Computed values

Ba3Au2Ge4 [C2/m, No. 12] / HSE / calculated bandgap energy: 0.00 eV
TiCoAl [Cmcm, No. 63], (0 0 1) surface plane, 8.0 Å thick / HSE / calculated bandgap energy: 0.00 eV
SrCa5Se6 [C2/m, No. 12], (0 1 0) surface plane, 18.9 Å thick / HISS / calculated bandgap energy: 3.02 eV
Ta5Mo4Ni [P4/mmm, No. 123], (1 1 0) surface plane, 9.0 Å thick / BEEF-vdW / calculated bandgap energy: 0.00 eV
alpha-Ga2O3 [R-3c] / HSE / calculated bandgap energy: 4.64 eV; vs experimental value: band gap = 5.1 eV (α, corundum)
ScSe2 [P-1, No. 2] / DFT-LDA / calculated bandgap energy: 0.90 eV
Ti2VN3 [P2_1/m, No. 11] / r²SCAN / calculated bandgap energy: 0.00 eV
perovskite SrHfS3 [Pnma, No. 62], (1 0 0) surface plane, 7.0 Å thick / HSE / calculated bandgap energy: 2.99 eV
Pd2Si [Fm-3m, No. 225] / GGA-PBEsol / calculated bandgap energy: 0.00 eV; vs experimental value: Pd2Si (P-62m): band gap = 0 eV (a metal, no gap)
LaCoC [P2_1/c, No. 14], (0 1 0) surface plane, 9.3 Å thick / GGA-PBEsol / calculated bandgap energy: 0.00 eV
HfAgZn [P-6m2] / HSEsol+SOC / calculated bandgap energy: 0.00 eV
AuCuSi [F-43m, No. 216], (1 1 0) surface plane, 6.1 Å thick / r2SCAN+rVV10+SOC / calculated bandgap energy: 0.00 eV
IrIn2 [I4/mcm, No. 140], (1 0 1) surface plane, 8.5 Å thick / HSE / calculated bandgap energy: 0.00 eV
Hf3Ni4Ge2Si2 [Immm, No. 71] / HSE / calculated bandgap energy: 0.00 eV
Ti2FeIn, (110) film, about 8 Å thick (on the ordered crystal's own axes), with Ga for the outermost In / SCAN+rVV10 / calculated bandgap energy: 0.00 eV
Al3GaSi2O10 [Cm, No. 8] / evGW@r2SCAN / calculated bandgap energy: 8.35 eV
CoAl2Si2 [C2/m, No. 12], (0 1 0) surface plane, 7.3 Å thick / HSE / calculated bandgap energy: 0.00 eV
Fe4ZnGa [C2/m, No. 12], (1 0 0) surface plane, 14.0 Å thick / HSE / calculated bandgap energy: 0.00 eV
BaPtAl2 [R3m], (11-20) surface, 8.7 Å film / HSE / calculated bandgap energy: 0.00 eV
Sc2Co3Cu4 [Fmmm, No. 69] / r²SCAN / calculated bandgap energy: 0.00 eV
HfZrSnS2Te3Se [Cm, No. 8] / HSE06+D3(BJ) / calculated bandgap energy: 0.00 eV
WRu3 [I4/mmm], (100) surface, 9.5 Å film / HSE / calculated bandgap energy: 0.00 eV
PbGeTeO6 [P312, No. 149], (11-20) surface plane, 5.1 Å thick / r2SCAN+rVV10 / calculated bandgap energy: 3.24 eV
bcc Ta, (0 0 1) surface plane, 4.9 Å thick / GGA-PBEsol / calculated bandgap energy: 0.00 eV; vs experimental value: bulk Ta (Im-3m): band gap = 0 eV (a metal, no gap)
Sc4C2SbTe [P-6m2], (11-20) surface, 6.9 Å film / r²SCAN / calculated bandgap energy: 0.78 eV
Cu2AgTaSSe3 [Cm] / AM05 / calculated bandgap energy: 1.56 eV
BaIr2Sn2 [P4/nmm, No. 129], (1 0 0) surface plane, 6.8 Å thick / r2SCAN+D3(BJ)-ATM / calculated bandgap energy: 0.00 eV
FrNaLiP [Pmn2_1, No. 31] / r2SCANh / calculated bandgap energy: 1.25 eV
Mn2Fe3Al4 [P-3m1, No. 164] / r²SCAN / calculated bandgap energy: 0.00 eV
TaSiGe [P3_112, No. 151] / SCAN / calculated bandgap energy: 0.00 eV; vs experimental value: TaSiGe (phase not stated): band gap = 0 eV (metallic, no gap)
CdZn2Te3 [Cmc2_1, No. 36], (1 0 0) surface plane, 6.6 Å thick / HSEsol / calculated bandgap energy: 2.91 eV
wurtzite LiBr, (10-10) surface plane, 7.2 Å thick / r2SCAN+rVV10 / calculated bandgap energy: 5.78 eV; vs experimental value: bulk LiBr (NaCl structure, Fm-3m): band gap = 7.6 eV